DFT results

## zincblende tin carbide
GGA-PBEsol results
arithmetic mean of the Voigt and Reuss shear moduli: 88.44 GPa
Young's modulus (Voigt–Reuss–Hill average): 218.1 GPa
elastic modulus C11: 211.7 GPa
elastic modulus C12: 98.53 GPa
elastic modulus C44: 119.3 GPa

## cubic perovskite LAO
PET-OMat-S (machine-learned potential) results
volume: 11.1 Å³ per atom
expt.: volume = 11.11 Å³/atom (diffraction)

## simple cubic antimony, at 2 GPa
GGA-PBE results
remark: doubtful
density of states within about 0.2 eV of the Fermi energy: 0.472 states/eV per atom

## SnGaFe (Cmce, orthorhombic)
GGA-PBE results
formation enthalpy: 0.12 eV atom⁻¹